* rhombohedral Al$_{4}$Nb$_{3}$C$_{6}$ (R$\bar{3}$m, rhombohedral), neutral Al on the Nb site (AlNb) (site 1 of 2), 52-atom supercell, referenced to the pure elements: PET-OMat-S (machine-learned potential) defect formation energy 2.33 eV
* infinite-layer SrCuO$_{2}$, Re substitutional on Sr (ReSr), sublattice concentration 1/8: DFT (LDA) (remark: doubtful: it includes the strain energy of another functional's geometry) substitution energy 4.60 eV
* orthorhombic K$_{2}$TiF$_{5}$(100) (Immm, orthorhombic), 6.0-Å-thick slab: DFT-r2SCAN net moment 0.12 μB/atom
* TiCo2Al2 (I4mm), (100) surface, 11.2 Å film: DFT-PBEsol work function 3.95 eV
* CoNi4Cu2 (C2/m): EAM (force field) volume 11.2 Å³/atom
* Ca3IrNi6B2 (C2/m), Ga substituting for B, 1 in 6: DFT-r2SCAN density of states within about 0.4 eV of the Fermi level 0.546 states/eV per atom
* tetragonal NaBeP(100) (P4/nmm, tetragonal), 7.5-Å-thick slab: WC ionization energy 3.62 eV
* orthorhombic CaIrO$_{3}$(110) (Cmcm, orthorhombic), 9.0-Å-thick slab: GAM work function 4.77 eV
* monoclinic W$_{9}$NiSi$_{6}$ (C2, monoclinic), neutral Si monovacancy (VSi) (next to 2 Si and 8 W), cell size N$_{atoms}$ = 32: DFT-r2SCAN density of states within about 0.4 eV of the Fermi level 0.456 states/eV per atom
* trigonal ordered Ba$_{0.25}$Ca$_{0.75}$Al$_{2}$ (P3m1, trigonal): OFR2 density of states within about 0.4 eV of the Fermi level 0.486 states/eV per atom
* D019 Ni$_{3}$Al: DFT (LDA) density of states within about 0.4 eV of the Fermi level 1.078 states/eV per atom, spin polarisation near the Fermi level -10.46 %, largest spin moment on one atom 0.115 μB; vs experiment: Ni3Al (cubic Cu3Au type (L1_2), Pm-3m): ordered moment 0.075 μB (for Ni, magnetisation)
* orthorhombic ScBiO$_{3}$(100) (Pnma, orthorhombic), 11.7-Å-thick slab: DFT-r2SCAN electron affinity 3.03 eV
* InAuNiSn (C2/m): DFT-r2SCAN volume 19.6 Å³/atom
* tetragonal CrCu$_{8}$(001) (I4/mmm, tetragonal), 7.3-Å-thick slab: DFT-PBEsol work function 4.61 eV
* tetragonal MnCoGa(100) (I4mm, tetragonal), 5.9-Å-thick slab: DFT-PBEsol surface energy 2.08 J/m2
* monoclinic Ca$_{2}$MnSbO$_{6}$ (C2/m, monoclinic), neutral Mn on the Ca site (MnCa), cell size N$_{atoms}$ = 40: DFT-HSE06 (remark: not the ground state) mean outward shift of the defect site's first shell of neighbours -0.130 Å, largest shift of a host atom 0.239 Å